Calculated properties

Calculations on YAlHfN2 (space group C2/m) with r²SCAN+D3(BJ) yield a heat of formation of -1.38 eV atom⁻¹.

Calculations on MoAs2 (space group C2/m) (initial space group C2/m) with LAK yield a density of electronic states g(E) within roughly 0.2 eV on either side of the Fermi level of 0.296 states/eV per atom.

In experiments on Cu2CdSiS4 (Pmn21), the band gap is 2.45 eV (wurtz-stannite, 300 K, indirect). With HLE17, we obtain for Cu2CdSiS4 (space group Pmn2_1) a calculated band-gap energy of 2.00 eV.

Calculations on Cd4S3Se (space group I4/mmm) with PET-MAD-S 1.6 (machine-learned potential) yield a volume per atom of 20.9 Å³/atom.

With DFT (PBEsol), we obtain for Sb3GaN2As2 (space group Cmm2) a volume per atom of 21.2 Å³/atom.

With MACE-MPA-0 (machine-learned potential), we obtain for CaP2 (space group P2_1/m) (remark: without LO-TO splitting) a top zone-centre optical mode of 320 cm^-1.

Calculations on Pd2Cd5Au (space group Cmmm) with r2SCAN meta-GGA yield a lattice constant a of 6.056 Å, a length of lattice vector b of 7.859 Å, a c lattice constant of 6.103 Å, a crystallographic density Dx of 11.11 g/cc and a mean nearest-neighbour distance of 2.904 Å.

With HSE06 hybrid DFT, we obtain for Sr4As (space group Pm-3m) (remark: doubtful: the average over energy may be far from the value at the Fermi level itself, and can even change the other way) a density of electronic states g(E) within roughly 0.2 eV on either side of the Fermi level of 1.091 states/eV per atom.

With PET-OMat-S (machine-learned potential), we obtain for Cs2TaF4 (space group Fmmm) a volume per atom of 21.7 Å³/atom.

With HSE06 hybrid DFT, we obtain for In4AlAsN2Sb2 (space group Cm) (remark: doubtful: it includes the strain energy of another functional's geometry) a heat of formation of -0.02 eV atom⁻¹.

Calculations on K2ScTlI6 (space group R3) with DFT (PBEsol) yield a lowest zone-centre optic mode frequency (negative when imaginary) of 27.83 cm^-1, a mean clamped-ion dielectric constant of 4.375 and a long-wavelength index of refraction (isotropic average) of 2.092.

With r2SCAN meta-GGA, we obtain for Ge5SiN8 (space group F-43m) (-0.75% biaxial strain in the (111) plane) a lowest zone-centre optic mode frequency (negative when imaginary) of 151.9 cm^-1, an average lattice thermal conductivity at 300 K of 53.84 W/(m·K), an in-plane (⊥ c) lattice thermal conductivity at 300 K of 53.68 W/(m·K), a c-axis component of the lattice thermal conductivity tensor at 300 K of 54.17 W/(m·K) and a directionally averaged lattice thermal conductivity at 300 K without isotope scattering of 57.08 W/(m·K).

Calculations on Cu2Zn4AlSi (space group P-6m2) with DFT (PBEsol) yield a bulk modulus of 104 GPa.

With optB88-vdW, we obtain for Cs2Li3H5 (space group C2/m) a harmonic mean of the directional hole effective masses of 1.038 m_e.

Experimentally, unstrained GaAs (F-43m) has a highest zone-centre phonon of 269 cm⁻¹ (far-infrared ellipsometry). Calculations on GaAs (shear strain of +1.5% between the [110] and [001] directions) with DFT (PBEsol) (remark: without LO-TO splitting) yield a top zone-centre optical mode of 266 cm^-1.

Calculations on KCoS2 (space group R3m) with HSE06 hybrid DFT yield a calculated band-gap energy of 2.20 eV.